Computed values

GGA-PBEsol predicts that neutral Si_i in Li15Si4 (I-43d) (38-atom supercell) has a largest displacement magnitude among host-lattice atoms of 2.501 Å.
r²SCAN predicts that the (11-20) surface of MgSnSTe (R3m) (6.1 Å film) has a theoretical direct band gap of 1.981 eV.
PET-OMAD-S (machine-learned potential) gives the (001) surface of rock-salt ScC (Fm-3m) (13.9 Å film) a surface energy σ of 1.4 J/m2.
GGA-PBEsol predicts that a sheet of Bi6Se2STe6 has an ionization potential (IP) of 5.4 eV.
DFT-LDA predicts that L10 AuCu(110) surface (film thickness 4.0 Å) has a DOS near EF (about ±0.2 eV) of 0.333 states/eV per atom.
GGA-PBEsol predicts that polar orthorhombic ZrO2(100) surface (film thickness 10.6 Å) (remark: doubtful: it includes the strain energy of another functional's geometry) has a surface energy σ of 1.5 J/m2. Measurements on ZrO2 (monoclinic, P21/c) find a mean surface energy of 1.9 J/m² (surface enthalpy, derived from experimental data).
r²SCAN predicts that TiRuO4 (Cmmm) has a DOS near EF (about ±0.4 eV) of 0.374 states/eV per atom, a spin polarization P close to the Fermi level of -82.16 % and a largest atomic spin magnetic moment of 1.144 μ_B.
GGA-PBEsol predicts that Zr5CuPb3 (P63/mcm) has a DOS near EF (about ±0.4 eV) of 0.787 states/eV per atom.
PET-OMat-S (machine-learned potential) predicts that LaBiOSe2(100) surface (P4/nmm) (film thickness 8.2 Å) has a surface energy σ of 0.4 J/m2.
GGA-PBE gives LiMgOs2O6 (R32) an enthalpy of formation of -1.4 eV atom⁻¹.
LAK predicts that the (11-20) surface of Mg4CdSe5 (R3m) (6.4 Å film) has a conduction band minimum below the vacuum level of 3.4 eV.
GGA-PBE predicts that Sb_Cd in ordered Cd0.5Zn0.5S (P3m1) (25% Sb-doped) (remark: doubtful) has a cell spin magnetic moment of 0.343 μ_B and a largest atomic spin magnetic moment of 0.077 μ_B.
SevenNet-0 (machine-learned potential) predicts that neutral V_O (site 3 of 4) in ordered YTa0.5Nb0.5O4 (C2) (relative to the pure elements, supercell of 24 atoms) has a ΔEf of 6.5 eV.
DFT-LDA gives B2 NiAl(110) surface (Pm-3m) (film thickness 22.3 Å) a theoretical E_gap of 0.0 eV. In experiments on bulk NiAl (CsCl structure, Pm-3m), the band gap is 0 eV (metallic, no gap).
DFT-LDA predicts that the (111) surface of Fe3Ge (Pm-3m) (8.4 Å film) (remark: doubtful: it includes the strain energy of another functional's geometry) has a surface energy σ of 2.1 J/m2.
PET-OMat-S (machine-learned potential) predicts that ordered HgSe0.25S0.25Te0.5 (Pm) has a cell volume per atom of 33 Å3/atom.
r2SCAN+D3(BJ) gives a sheet of AuBr (P42/ncm) (number of layers: 1) (remark: doubtful) an average nearest-neighbor distance ⟨dNN⟩ of 2.483 Å.
GGA-PBEsol predicts that SnSi5Ge6 (Pm) (remark: doubtful: it includes the strain energy of another functional's geometry) has an enthalpy of formation of 0.0 eV atom⁻¹.
vdW-DF-C09 gives Mg3Al2N4 (C2/c) a theoretical largest energy gap near the Fermi level of 2.731 eV and a theoretical energy separation between the highest filled and lowest empty states of 2.731 eV.
GGA-PBE gives ε-FeSi-type NiSi(001) surface (film thickness 8.9 Å) (remark: doubtful: it includes the strain energy of another functional's geometry) a surface energy σ of 0.8 J/m2.
GGA-PBEsol predicts that BaZnOS(100) surface (Cmcm) (film thickness 3.9 Å) has a theoretical direct band gap of 2.632 eV.
GGA-PBEsol predicts that Li2Ga2Te3Se (Fmm2) has a cell volume per atom of 27 Å3/atom.
RPBE predicts that ordered Si1.5Ge0.5N2O (P1) has a theoretical E_gap of 4.7 eV.
GGA-PBE gives ordered Sc0.5Al0.25Ga0.25N (Cm) an average electronic part of the relative permittivity of 8.751 and a polarization-averaged long-wavelength refractive index of 2.958.
GGA-PBEsol gives a neutral Ti vacancy in NiTi2 (Fm-3m) (24-atom cell) a DOS near EF (about ±0.4 eV) of 1.543 states/eV per atom, a cell spin magnetic moment of 0.003 μ_B and a largest atomic spin magnetic moment of 0.001 μ_B.
PBE+D3(BJ) gives a sheet of ordered HfSe1.5S0.5 (Cm) (number of layers: 1) a theoretical E_gap of 0.5 eV. In the lab, bulk HfSe1.5S0.5 (alloy, P-3m1) shows a band gap of 1.35 eV (300 K, optical absorption edge).
GGA-PBEsol predicts that a neutral Zr vacancy in ZrSiO4 (I41/amd) (36-atom cell) has an average outward displacement of the defect's nearest neighbors of 0.141 Å and a largest displacement magnitude among host-lattice atoms of 0.183 Å.
r²SCAN predicts that ordered Hf0.5Zr0.5O2 (P-4m2) has a theoretical largest energy gap near the Fermi level of 4.852 eV and a theoretical energy separation between the highest filled and lowest empty states of 4.852 eV.
r²SCAN predicts that thortveitite-type Cd2V2O7 has a bulk elastic modulus of 95 GPa.
MACE-MPA-0 (machine-learned potential) gives neutral Cu_Zn (11-fold site) in Cu5Zn8 (I-43m) (zinc-rich, 26 atoms/cell) a ΔEf of 0.3 eV.
GGA-PBE predicts that a Zn-for-B substitution in In<sub>2</sub>BPAs<sub>2</sub> (#119) (1 out of 5) has a length of lattice vector a of 3.964 Å, a c of 17.72 Å, an average nearest-neighbor distance at the 4-coordinate dopant site of 2.576 Å and a volume change per atom of 2.433 %.
GGA-PBE gives Al2CS (P3m1) a theoretical direct band gap of 2.256 eV.